First-principles data

orthorhombic VSe5 (Cmcm), antiferromagnetic order between adjacent (001) planes; rev-vdW-DF2; mean atomic volume: 23.7 Å³/atom
monoclinic C4H10N2S4 (P21/c); r2SCAN+D3(BJ); mean atomic volume: 12.2 Å³/atom
monoclinic PtHf2S2Se4 (Cm), uniaxial strain ∥ [001]: -2%; MACE-MPA-0+D3(BJ) (machine-learned potential); mean atomic volume: 22.2 Å³/atom
GeSi6C (Amm2); PET-MAD-S 1.6 (machine-learned potential); mean atomic volume: 17.6 Å³/atom
orthorhombic PdCo3Mn (Imm2); MACE-MPA-0 (machine-learned potential); mean atomic volume: 12.3 Å³/atom
tetragonal InRuNbSc (P4mm); DFT-PBEsol; mean atomic volume: 18.2 Å³/atom
triclinic C12H4I4O2S4 (P-1); optPBE-vdW; mean atomic volume: 17.7 Å³/atom [experiment: volume = 17.76 Å³/atom (300 K, diffraction)]
HfV3In2C2 (P3m1); DFT-r2SCAN; mean atomic volume: 14.3 Å³/atom